Formula, Space group, Case, Method, Remark, Result, expt.
L10 PtZn, #123, -, MACE-MPA-0 (machine-learned potential), -, lowest q = 0 optical phonon frequency ν_opt (minus sign if imaginary) 136.3 cm-1, -
Zn2MnO4, #91, -, PBE+U, -, volume per atom 10.8 Å^3/atom, -
LiBSe2, #8, under 15 GPa pressure, LAK, -, computed E_gap 0.00 eV, -
Y2ScInN4, R3m, -, DFT-LDA, -, conduction-band effective mass 0.38 m₀, -
Zr3HfO8, #115, -, DFT (PBEsol), -, E_form -3.57 eV per atom, -
Mg5ZnO6, P2/m, "-3.6% uniaxial strain along [001], other dimensions held", PBE+D3, -, "uniaxial stress (+ tensile, − compressive) -12.38 GPa", -
Ba3ZrTi2O9, #25, uniaxial strain ε = -1.6% along [010], PET-OMat-S (machine-learned potential), -, "E_strained − E_unstrained 2.459 meV/atom; uniaxial stress (+ tensile, − compressive) -3.419 GPa", -
Rb4Ca3CdCl12, Im-3m, "+1.5% uniaxial strain along [001], other dimensions held", HSE06@PBE, -, computed E_gap 6.10 eV, -
TaWS2Se2, #156, +1% (0001) biaxial strain, DFT (PBEsol), -, DOS within ~0.4 eV of EF 0.341 states/eV per atom, -
SnSi3O8, Cmmm, -, r2SCAN meta-GGA, -, total energy with respect to the Immm-ordered phase -13.39 meV/atom, -
CuAsTe, Pnma, -, r2SCAN meta-GGA, -, DOS within ~0.4 eV of EF 0.195 states/eV per atom, -
TiMoVN3, #44, under 3 GPa pressure, SCAN, -, DOS within ~0.2 eV of EF 0.604 states/eV per atom, -
NbSiC2, #156, -, DFT (PBE), -, ρ 4.849 g/cc; nearest-neighbor distance averaged over all atoms 1.967 Å; lattice parameter a 3.213 Å; lattice constant c 16.67 Å; mean distance between the niobium site and the 4 closest atoms 2.088 Å, -
Sn2SiGeSe8, -, "2D form, ε_biax = +1.2% in plane", r²SCAN+rVV10, -, electron affinity χ 5.83 eV, -
Ge2SSe, #166, -, rev-vdW-DF2, -, K0 63 GPa, -
WTa2, #164, -, EAM (force field), -, lowest q = 0 optical phonon frequency ν_opt (minus sign if imaginary) 98.49 cm-1, -
CaLi2ZrS4, #7, -, SevenNet-l3i5 (machine-learned potential), -, volume per atom 19.9 Å^3/atom, -
Cs3Cu8Se6, #12, +0.5% (001) biaxial strain, DFT (PBEsol), -, lattice parameter a 18.88 Å; cell length b 3.996 Å; lattice constant c 10.36 Å; ρ 6.205 g/cc; nearest-neighbor distance averaged over all atoms 2.585 Å; shortest Cu nearest-neighbour distance 2.349 Å, "Cs3Cu8Se6 (C2/m): a = 19.076, b = 4.078, c = 10.449 Å (diffraction, on the paper's own axes)"
GeSiN2O, Cm, -3.6% biaxial strain in the (001) plane, DFT (PBEsol), doubtful, shortest Ge nearest-neighbour distance 1.765 Å, -
Ni4GeSi3, #146, +1% (0001) biaxial strain, DFT (PBE), -, lattice parameter a 6.503 Å; lattice constant c 7.931 Å; ρ 6.718 g/cc; nearest-neighbor distance averaged over all atoms 2.393 Å; shortest Ge nearest-neighbour distance 2.434 Å; longest Ge–X distance (X = first-shell neighbor) 2.517 Å, -
Ca6Sb3Br2Cl, #157, -, DFT (PBEsol), -, E_form -1.44 eV per atom, -
AgCuAl, P3m1, at 9 GPa, PET-OMat-S (machine-learned potential), -, lowest q = 0 optical phonon frequency ν_opt (minus sign if imaginary) 77.62 cm-1, -
RbAu (rubidium auride), #221, +0.75% (001) biaxial strain, DFT (PBE), without LO-TO splitting, highest optical phonon frequency at Γ 59 cm-1, -
SnSiO4, #5, -, r2SCAN meta-GGA, doubtful: it includes the strain energy of another functional's geometry, E_form -2.23 eV per atom, -
δ3-molybdenum mononitride, -, -, PET-OMAD-S (machine-learned potential), -, volume per atom 9.8 Å^3/atom, volume = 10.01 Å³/atom (diffraction)
BaSrZr2O6, #225, -, DFT (PBEsol), -, volume per atom 14.4 Å^3/atom, -
Al5P4Sb, Imm2, -, PET-MAD-S 1.6 (machine-learned potential), without LO-TO splitting, highest optical phonon frequency at Γ 441 cm-1, -
GeSnO4, Cmmm, -, SevenNet-l3i5+D3(BJ) (machine-learned potential), -, E_form -1.69 eV per atom, -
Ni2GaAs, Pmn21, -1% uniaxial strain along [010], DFT (PBE), -, lattice parameter a 3.495 Å; cell length b 5.396 Å; lattice constant c 5.858 Å; ρ 7.879 g/cc; nearest-neighbor distance averaged over all atoms 2.365 Å; shortest Ni nearest-neighbour distance 2.330 Å, -
zinc-blende CdS, F-43m, at 2 GPa, DFT (PBEsol), -, lattice parameter a 5.774 Å; ρ 4.984 g/cc; nearest-neighbor distance averaged over all atoms 2.500 Å; shortest Cd nearest-neighbour distance 2.500 Å; longest Cd–X distance (X = first-shell neighbor) 2.500 Å; dilatation ΔV/V -3.069 %, "CdS (cubic, F-43m) at ambient pressure: density = 4.82 g/cm³; CdS (zincblende, F-43m) at ambient pressure: a = 5.825 Å (298 K)"
alpha-trizinc diphosphide, #137, -, DFT-LDA, -, computed E_gap 0.31 eV, "band gap = 1.5 eV (300 K, direct)"
HfNbTi2Si4, #47, -, DFT (PBEsol), doubtful: it includes the strain energy of another functional's geometry, E_form -0.54 eV per atom, -